DFT results

| Formula | Space group | System | experimental value | Theory | Remark | Result |
|---|---|---|---|---|---|---|
| tetragonal AgMg₅Rh | P4/mmm, tetragonal | point defect Ni(Rh), 1-in-4 replacement | - | SevenNet-l3i5 (machine-learned potential) | - | energy of substitution 1.00 eV |
| α-O₂Te | - | - | volume = 14.66 Å³/atom (diffraction) | r²SCAN | - | atomic volume 15.1 Å³/atom |
| triclinic Pb₅Se₇Sn₂ | P-1, triclinic | point defect Sb(Sn), 1-in-4 replacement | - | GGA-PBEsol | - | lattice parameter along the a axis 6.061 Å; cell parameter along the b axis 7.425 Å; c 9.578 Å; ⟨d⟩ from the doped site to its 6 NNs 2.927 Å; atomic volume change ΔΩ/Ω_0 0.172 % |
| Ag2SiSe3 | P21/c | S substituting for Se (4-fold site), 1 in 12 | - | PBE0 | - | calculated largest gap near E_F 2.457 eV; calculated energy of the lowest unoccupied state relative to the highest occupied state 2.457 eV |
| (11-20) rhombohedral Ag₂GaInY₄ surface | R-3m, rhombohedral | 5.1 Å thick film | - | PET-OMAD-S (machine-learned potential) | - | E_surf 0.96 J/m² |
| monoclinic Ba₂GeP₂ | P2₁/c, monoclinic | point defect Ag(Ge), 1-in-8 replacement | - | HSE06 | - | calculated largest gap near E_F 0.845 eV; calculated energy of the lowest unoccupied state relative to the highest occupied state 0.000 eV |
| tetragonal O₆V₂W | P4₂/mnm, tetragonal | - | ordered moment = 0.9 μB (for V, neutron powder diffraction) | HSE12s | - | largest local spin magnetic moment μ_spin 1.673 μ_B |
| trigonal Hg₃S₂Se | P3m1, trigonal | - | - | GGA-PBEsol | - | single-crystal elastic constant C44 12.88 GPa; isotropic Poisson ratio (VRH) 0.379; longitudinal sound velocity v_l (polycrystalline) 3.139 km s⁻¹; polycrystalline transverse sound velocity 1.384 km s⁻¹; θ_D^el 156.0 K |
| CaAg2SiSe4 | I222 | (100) surface, 3.5 Å film | - | MS-PBEl | doubtful: it includes the strain energy of another functional's geometry | E_surf 0.11 J/m² |
| YMnPt6 | P4/mmm | Cu substituting for Pt (next to 4 Mn and 8 Pt), 1 in 24 | - | GGA-PBEsol | doubtful | total spin magnetic moment of the cell 16.53 μ_B |
| Hf2PtS3Se3 | Cm | sheet, 2 layers | - | HSE06+D3 | doubtful | E_vac − E_CBM 4.60 eV |
| (11-20) rhombohedral P₄Sn₃ surface | R-3m, rhombohedral | 8.2 Å thick film | - | AM05 | - | work function Φ 4.59 eV |